According to PBEsol, a (10-10)-oriented surface of wurtzite zinc(II) oxide (film thickness 5.6 Å) has an electron affinity (EA) of 4.60 eV. Measurements on it find an electron affinity of 4.6 eV ((10-10) face).
According to PBE, a (110)-oriented surface of B2 potassium iodide (film thickness 15.4 Å) has an electron affinity (EA) of 2.00 eV. As measured, KI (Fm-3m) has an electron affinity of 1.2 eV.
At the PBE+D3(BJ) level, a sheet of Bi4SeTe5 in Pm (2 layers) (remark: doubtful) shows an electron affinity (EA) of 4.68 eV.
According to HSE06@PBE, a (100)-oriented surface of Cs2PdI6 in I4/mmm (film thickness 13.3 Å) has an electron affinity (EA) of 5.22 eV.
At the PBE+D3 level, an isolated sheet of β-gallium monosulfide in P63/mmc (2L) shows an electron affinity (EA) of 3.96 eV.
At the PBE level, a (010)-oriented surface of Sb2STe2 in C2/m (film thickness 6.2 Å) (remark: doubtful: the cells may differ in a second way, such as a distortion that only some of them made, so their differences needn't come from the stated change) shows an electron affinity (EA) of 4.49 eV.
According to r²SCAN+D3(BJ)-ATM+SOC, an isolated sheet of beta-indium(II) selenide in P63/mmc (1-layer slab) has an electron affinity (EA) of 4.20 eV. In experiments on InSe (layered, R3m), the electron affinity is 4.45 eV (few layers).
According to PBE, the (11-20) surface of In2PAs in R3m (6.4 Å film) has an electron affinity (EA) of 4.42 eV.
At the LAK level, a (10-11)-oriented surface of BaCd2P2 in P-3m1 (film thickness 10.3 Å) shows an electron affinity (EA) of 2.20 eV.
According to LDA, a (11-20)-oriented surface of InGaZnO4 (indium gallium zinc oxide) in R3m (film thickness 8.2 Å) has an electron affinity (EA) of 4.87 eV.
According to r2SCAN, a (10-10)-oriented surface of wurtzite cadmium(II) telluride (film thickness 11.9 Å) has an electron affinity (EA) of 3.88 eV. Experiment gives CdTe (zinc blende, F-43m) an electron affinity of 4.3 eV.
At the HSEsol level, a sheet of GeSb2SeTe3 in R3m (1 layer) (remark: doubtful) shows an electron affinity (EA) of 4.91 eV.
At the LDA level, an isolated sheet of Sn2Se3S shows an electron affinity (EA) of 5.56 eV.
At the PBE+D3(BJ) level, an isolated sheet of beta-lead monoxide in Pbcm (3L) shows an electron affinity (EA) of 2.47 eV.
At the HSE06 level, the (11-20) surface of InGaAs2 in P3m1 (10.3 Å film) shows an electron affinity (EA) of 3.72 eV.
At the r2SCAN level, the (100) surface of CdSnO3 in C2/m (17.4 Å film) shows an electron affinity (EA) of 5.99 eV.
According to optB88-vdW, a sheet of SnO in Pmn21 (2 layers) has an electron affinity (EA) of 3.02 eV. Experiment gives SnO (P4/nmm) an electron affinity of 3.8 eV (printed film about 4 nm thick, UPS).
According to PBE+SOC, an isolated sheet of 2H-tungsten telluride (2L) has an electron affinity (EA) of 3.63 eV.
At the HSE06@PBE level, an isolated sheet of PbSn3O4 in P4mm (3L) (remark: doubtful) shows an electron affinity (EA) of 2.57 eV.
At the PBEsol level, a (11-20)-oriented surface of Al3NPAs in P3m1 (film thickness 5.5 Å) shows an electron affinity (EA) of 4.65 eV.
According to r2SCAN, the (11-20) surface of Ga2AsSb in P3m1 (4.2 Å film) has an electron affinity (EA) of 3.75 eV.
According to PBEsol, a (11-20)-oriented surface of HgMg3S2Se2 in P3m1 (film thickness 6.2 Å) has an electron affinity (EA) of 3.83 eV.
At the HSE06 level, a sheet of Mo4Se7S (remark: doubtful) shows an electron affinity (EA) of 3.59 eV.
At the PBEsol level, the (001) surface of ZrOSe in P213 (8.7 Å film) shows an electron affinity (EA) of 3.18 eV.
At the PW91 level, a (11-20)-oriented surface of CuPt-type InGaP2 (film thickness 6.1 Å) shows an electron affinity (EA) of 4.59 eV.
According to PBE, a (110)-oriented surface of orthorhombic tridymite (silicon dioxide) in C2221 (film thickness 13.1 Å) has an electron affinity (EA) of 4.72 eV. Experiment gives SiO2 (amorphous) an electron affinity of 0.9 eV (298 K).
According to r²SCAN+D3(BJ), a sheet of GaSbSe2Te in R3m (2 layers) (remark: doubtful) has an electron affinity (EA) of 5.38 eV.
According to revPBE+D3(BJ), an isolated sheet of In4Te3S (remark: doubtful) has an electron affinity (EA) of 3.84 eV.
According to LDA+SOC, a (110) film of HgSe (about 9 Å thick, with Te for the outermost Se) has an electron affinity (EA) of 4.54 eV.
At the HSE06 level, a (10-10)-oriented surface of ScAlN2 in R-3m (film thickness 3.5 Å) shows an electron affinity (EA) of 2.39 eV.
According to LDA, a (010)-oriented surface of TiGeO4 in Cmmm (film thickness 6.4 Å) has an electron affinity (EA) of 6.34 eV.
At the SCAN level, a (100)-oriented surface of Mg4ZnO5 in C2/m (film thickness 17.2 Å) shows an electron affinity (EA) of 3.92 eV.